Crystal & Symmetry & System & measured & Method & Electron affinity [eV] \\
\hline
cubic zinc monoselenide (110) & - & t_film = 11.8 Å & electron affinity = 4.12 eV ((110) face, photoemission ionisation energy minus band gap) & DFT-PBE & 3.7 \\
Ge4TeSe3 & - & two-dimensional crystal & - & SCAN & 3.4 \\
cubic aluminium nitride (110) & F-43m & t_film = 6.2 Å & AlN (P63mc): electron affinity = 1.9 eV & HSE06@PBE & 2.9 \\
zincblende aluminium antimonide (110) & - & t_film = 8.7 Å & electron affinity = 3.65 eV (single crystal, (110) face, photoelectric threshold minus gap) & DFT-r2SCAN & 4.1 \\
beta-gallium sesquioxide (100) & - & t_film = 11.9 Å & electron affinity = 4 eV (single crystal, (100) face, photoemission spectroscopy) & DFT-PBE & 4.8 \\
Ge2PBr & - & two-dimensional crystal & - & DFT-HSE06 & 4.1 \\
matlockite-type SrFBr (100) & - & t_film = 10.4 Å & - & DFT-r2SCAN & 1.1 \\
quartz-type germanium(IV) oxide (0001) & - & t_film = 9.5 Å & - & revTPSS & 4.5 \\